Computed values

Within HSE12s+SOC, Cs3TeO3F3 (space group R3) is found to have a calculated E_g (direct) of 5.161 eV.
In experiments on Ca2Sn (PbCl2 type, Pnma), the band gap is 0.9 eV. Within DFT-HSE06, cubic dicalcium stannide (space group Fm-3m) is found to have a calculated E_g (direct) of 1.226 eV.
ZnAlAsS (space group R3m) (biaxially strained by +3% in the (10-10) plane, cell otherwise fixed) was studied in HSEsol, where its calculated E_g (direct) equals 1.764 eV.
In experiments on BN (hexagonal (layered), P63/mmc), the smallest direct gap is 6.42 eV (film, 300 K, photocurrent excitation spectroscopy). h-boron nitride was studied in HISS, where its calculated E_g (direct) equals 6.745 eV.